Computed values

CuTaO3 [R-3c] was studied in MACE-MPA-0+D3(BJ) (machine-learned potential), where its ΔHf equals -2.15 eV atom⁻¹.
Within MACE-MPA-0 (machine-learned potential), ScLaSi2O7 [C2] is found to have a ΔHf of -3.35 eV atom⁻¹.
Within PBE, RbNaO [P4/nmm] is found to have a ΔHf of -0.91 eV atom⁻¹.
Ag2NiP2O7 [C2/c] was studied in PBE+U, where its ΔHf equals -1.90 eV atom⁻¹.
Pb2BiPS6 [C2/m] was studied in PBE, where its ΔHf equals -0.12 eV atom⁻¹.
Within r²SCAN, Fe4TeSeO12 [Cmmm] (remark: doubtful: it includes the strain energy of another functional's geometry) is found to have a ΔHf of -1.11 eV atom⁻¹.
Hf2Sn2S5Se3 [Pm] was studied in r²SCAN (remark: doubtful: it includes the strain energy of another functional's geometry), where its ΔHf equals -1.05 eV atom⁻¹.
Ca2TiPbO6 [Amm2] was studied in SevenNet-l3i5 (machine-learned potential), where its ΔHf equals -2.31 eV atom⁻¹.
Within PBEsol, Sr2HfSnO6 [P4/mmm] (remark: doubtful: it includes the strain energy of another functional's geometry) is found to have a ΔHf of -2.83 eV atom⁻¹.
Within PBEsol, LiAgCl2 [R-3m] is found to have a ΔHf of -1.14 eV atom⁻¹.
Within r²SCAN, SnC7 [R3] is found to have a ΔHf of 1.46 eV atom⁻¹.
Within PBEsol, ordered CoSi0.25Ge0.75 [R3] is found to have a ΔHf of -0.39 eV atom⁻¹.
Within MACE-MPA-0 (machine-learned potential), Nb4S6SeTe [P3m1] (remark: doubtful: it includes the strain energy of another functional's geometry) is found to have a ΔHf of -0.90 eV atom⁻¹.
Within r2SCAN+D3(BJ), AlB3N2P2 [Cm] is found to have a ΔHf of -0.41 eV atom⁻¹.
ordered Si2.5Ge0.5C2 [R3m] was studied in PET-OMat-S (machine-learned potential) (remark: doubtful: it includes the strain energy of another functional's geometry), where its ΔHf equals -0.02 eV atom⁻¹.
Within AM05, LiMnAs [P4/nmm] (remark: doubtful: it includes the strain energy of another functional's geometry) is found to have a ΔHf of -0.45 eV atom⁻¹.
Within PBEsol, HgZnSTe [P3m1] is found to have a ΔHf of -0.30 eV atom⁻¹.
When ZnSnAs2 (I-42d) is measured, the formation enthalpy is -58.6 kJ/mol. chalcopyrite zinc tin arsenide was studied in PBE+D3(BJ), where its ΔHf equals -0.13 eV atom⁻¹.
Within SevenNet-0 (machine-learned potential), ordered Hf0.25Ti0.75O2 [P2] is found to have a ΔHf of -3.19 eV atom⁻¹.
Within SevenNet-0 (machine-learned potential), Na2GaAlO4 [Pc] is found to have a ΔHf of -2.26 eV atom⁻¹.
Within PET-OMAD-S (machine-learned potential), NiAs-type scandium monotelluride (started as NiAs type) is found to have a ΔHf of -1.24 eV atom⁻¹.
When MgSiO3 (enstatite (α1), Pbca) is measured, the formation enthalpy is -1550 kJ/mol (298 K). Within LDA, high-temperature clinoenstatite (magnesium metasilicate) [C2/c] is found to have a ΔHf of -3.20 eV atom⁻¹.
Experiment gives SiO2 (P3221) a formation enthalpy of -910.6 kJ/mol (298.15 K, CODATA key value). quartz (silica) [P3_221] was studied in PBEsol, where its ΔHf equals -2.85 eV atom⁻¹.
Within MACE-MPA-0 (machine-learned potential), Sr2TiSnO6 [P4/m] is found to have a ΔHf of -2.81 eV atom⁻¹.
RuAl2 [Fddd] was studied in r2SCAN+D3(BJ)-ATM+SOC (remark: doubtful: it includes the strain energy of another functional's geometry), where its ΔHf equals -0.77 eV atom⁻¹.
RuCoPdSi6 [P3m1] was studied in r²SCAN (remark: doubtful: it includes the strain energy of another functional's geometry), where its ΔHf equals -0.29 eV atom⁻¹.
Sc4Ir2InAl [Pmmm] was studied in PW91, where its ΔHf equals -0.76 eV atom⁻¹.
Ni3ZnSi [Pm-3m] was studied in rSCAN (remark: doubtful: it includes the strain energy of another functional's geometry), where its ΔHf equals 0.36 eV atom⁻¹.
Within PBE, Ta3AlC2 [P6_3/mmc] is found to have a ΔHf of -0.62 eV atom⁻¹.
MgZnSn2O6 [Pmc2_1] was studied in PBE, where its ΔHf equals -1.75 eV atom⁻¹.
Within SevenNet-0+D3(BJ) (machine-learned potential), Li2PbGeSe4 [I-4] is found to have a ΔHf of -0.68 eV atom⁻¹.
Within r²SCAN, PbSi5Ge6 [Pmm2] (remark: doubtful: it includes the strain energy of another functional's geometry) is found to have a ΔHf of 0.09 eV atom⁻¹.